DFT results

| Compound | Space group | System | Method | Remark | Result | observed |
|---|---|---|---|---|---|---|
| tetragonal SrCaAl2O6 | P4/mmm, tetragonal | - | DFT (PBEsol) | - | density of states N(E) averaged over approximately E_F ± 0.2 eV 0.635 states/eV per atom | - |
| tetragonal Zn2TiMnO6 | P4/mmm, tetragonal | - | PBE+U | doubtful | density of states N(E) averaged over approximately E_F ± 0.2 eV 0.175 states/eV per atom; spin polarization ratio near the Fermi energy 17.43 % | - |
| hexagonal GeSb2Te4 | R-3m | - | rev-vdW-DF2 | doubtful | density of states N(E) averaged over approximately E_F ± 0.2 eV 0.310 states/eV per atom | - |
| Ti3S5Te | - | 2D sheet | PBE+SOC | doubtful | density of states N(E) averaged over approximately E_F ± 0.2 eV 0.275 states/eV per atom | - |
| PdTaNbS6 | - | 2D sheet | SCAN | - | density of states N(E) averaged over approximately E_F ± 0.2 eV 0.115 states/eV per atom | - |
| CuAlNBr | R3m | - | DFT (PBEsol) | - | density of states N(E) averaged over approximately E_F ± 0.2 eV 0.387 states/eV per atom; average Fermi velocity 3.271 10⁵ m/s | - |
| orthorhombic Ru2Cl5Br | Amm2, orthorhombic | under biaxial strain of +3% in the (001) plane | DFT-LDA | - | density of states N(E) averaged over approximately E_F ± 0.2 eV 0.806 states/eV per atom | - |
| monoclinic NbSnS2Se2 | P2/m, monoclinic | under biaxial strain of -2.4% in the (100) plane | r2SCAN meta-GGA | - | density of states N(E) averaged over approximately E_F ± 0.2 eV 0.384 states/eV per atom | - |
| cubic K | Fm-3m, cubic | - | DFT (PBEsol) | - | density of states N(E) averaged over approximately E_F ± 0.2 eV 0.646 states/eV per atom; average Fermi velocity 9.000 10⁵ m/s; direction-averaged ω_p 4.789 eV; directionally averaged resistivity–mean free path product 19.69 10⁻¹⁶ Ω m² | K (Im-3m): plasma energy = 3.84 eV (300 K, extrapolated from infrared, Drude fit from infrared) |
| tetragonal Fe2SiO4 | I-42m, tetragonal | with the lattice vectors of Cu2SiO4 | DFT-LDA | - | density of states N(E) averaged over approximately E_F ± 0.2 eV 0.861 states/eV per atom; spin polarization ratio near the Fermi energy -46.21 %; maximum local spin moment 3.134 Bohr magnetons | unstrained Fe2SiO4 (Pnma): ordered moment = 4.41 μB (single crystal, for Fe, single-crystal neutron diffraction) |
| rhombohedral Sn2Si3Ge5 | R3m, rhombohedral | - | r2SCAN+rVV10 | - | density of states N(E) averaged over approximately E_F ± 0.2 eV 0.040 states/eV per atom | - |
| orthorhombic ZrTa3Si4 | Pmm2, orthorhombic | at a pressure of 4.5 GPa | RPBE | - | density of states N(E) averaged over approximately E_F ± 0.2 eV 0.405 states/eV per atom | - |
| tetragonal MnO | P42/mmc, tetragonal | - | revPBE | not the ground state; doubtful | density of states N(E) averaged over approximately E_F ± 0.2 eV 0.509 states/eV per atom; spin polarization ratio near the Fermi energy 20.64 % | - |
| rhombohedral Sn | R-3, rhombohedral | - | DFT (PBE) | - | density of states N(E) averaged over approximately E_F ± 0.2 eV 0.228 states/eV per atom | - |
| PtNiAl3 | P3m1 | at 12 GPa | DFT (PBEsol) | - | density of states N(E) averaged over approximately E_F ± 0.2 eV 0.199 states/eV per atom | - |
| NaLaRu2O6 | P4/mmm | - | DFT (PBEsol) | - | density of states N(E) averaged over approximately E_F ± 0.2 eV 0.726 states/eV per atom; spin polarization ratio near the Fermi energy 13.38 %; maximum local spin moment 0.317 Bohr magnetons | - |
| tetragonal WMoO6 | P4/mmm, tetragonal | at a pressure of 12 GPa | DFT (PBEsol) | - | density of states N(E) averaged over approximately E_F ± 0.2 eV 0.071 states/eV per atom | - |
| L10 CoFe | P4/mmm | at 7.5 GPa | PBE+D2 | - | density of states N(E) averaged over approximately E_F ± 0.2 eV 0.677 states/eV per atom; spin polarization ratio near the Fermi energy -59.32 %; maximum local spin moment 2.761 Bohr magnetons | Fe0.5Co0.5 (B2, Pm-3m) at ambient pressure: ordered moment = 3 μB (for Fe, ordered alloy, approximate value, polarised neutron diffraction) |
| layered perovskite Sr2MoO4 | I4/mmm, tetragonal | at a pressure of 6 GPa | DFT-LDA | - | density of states N(E) averaged over approximately E_F ± 0.2 eV 0.332 states/eV per atom | - |
| cubic Cr3Ge | Pm-3m, cubic | under biaxial strain of -0.75% in the (111) plane | r2SCAN meta-GGA | - | density of states N(E) averaged over approximately E_F ± 0.2 eV 1.111 states/eV per atom; average Fermi velocity 2.755 10⁵ m/s; elastic strain energy 1.857 meV per atom; half-trace of the in-plane stress tensor (compression negative) -3.164 GPa | - |
| tetragonal TlAlAs2 | P4/mmm, tetragonal | at a pressure of 1.5 GPa | r2SCAN meta-GGA | doubtful | density of states N(E) averaged over approximately E_F ± 0.2 eV 0.371 states/eV per atom | - |
| hexagonal TaMoN2 | P-6m2, hexagonal | - | RPBE | - | density of states N(E) averaged over approximately E_F ± 0.2 eV 0.593 states/eV per atom; average Fermi velocity 3.198 10⁵ m/s | - |
| orthorhombic MoVSe4 | Cmmm, orthorhombic | - | DFT-LDA | - | density of states N(E) averaged over approximately E_F ± 0.2 eV 0.918 states/eV per atom; spin polarization ratio near the Fermi energy 8.82 %; maximum local spin moment 0.283 Bohr magnetons | - |
| full-Heusler CrRu2Si | - | - | r2SCAN meta-GGA | not the ground state; doubtful | density of states N(E) averaged over approximately E_F ± 0.2 eV 0.057 states/eV per atom; spin polarization ratio near the Fermi energy 53.01 % | - |